Simulation summary

According to DFT-r2SCAN, CrNi2Al (P42/mmc) has a magnetization M of 1.11 Bohr magnetons per atom.

According to HSE06+D3, C₉H₃Cl₂NO₂S (No. 15) (at 4.5 GPa) has a lattice parameter along the a axis of 16.87 angstrom, a b-axis lattice constant of 5.545 angstrom, a c of 18.09 angstrom, a crystal density of 2.200 g/cm3, an average nearest-neighbor distance ⟨dNN⟩ of 1.312 angstrom and a shortest center-to-vertex distance in the C coordination polyhedron of 1.071 angstrom. Experimentally, C9H3Cl2NO2S (C2/c) has a = 18.03 Å (single crystal, 120 K, single-crystal X-ray diffraction, on the paper's own axes).

According to PET-OMat-S (machine-learned potential), Sr2Pt3LiSb4 (P-4m2) has a softest optical mode frequency at q = 0 (negative if unstable) of 20.77 1/cm.

According to GLLB-SC, ordered Si₀.₅Ge₀.₅ (No. 187) has a CBM effective mass of 0.32 m₀.

According to DFT-PBEsol, Ga2AlPAs2 (Imm2) (-1% biaxial strain in the (010) plane) has a lattice parameter along the a axis of 3.921 angstrom, a b-axis lattice constant of 3.985 angstrom, a c of 16.57 angstrom, a crystal density of 4.453 g/cm3, an average nearest-neighbor distance ⟨dNN⟩ of 2.399 angstrom and a shortest center-to-vertex distance in the P coordination polyhedron of 2.369 angstrom.

At the DFT-PBEsol level, Sr4PbSnS6 (C2/m) (remark: doubtful) shows a CBM effective mass of 0.22 m₀.

At the DFT-HSE06 level, RuAl₂ intermetallic (No. 225) shows a ΔHf of -0.42 eV per atom.

According to DFT-r2SCAN, BaPbTiNbO₆ (No. 139) (at 1.5 GPa) has a lattice parameter along the a axis of 5.682 angstrom, a c of 16.07 angstrom, a crystal density of 7.441 g/cm3, an average nearest-neighbor distance ⟨dNN⟩ of 2.154 angstrom, a shortest center-to-vertex distance in the O coordination polyhedron of 1.998 angstrom and a maximum distance from O to its first-shell neighbors of 2.020 angstrom.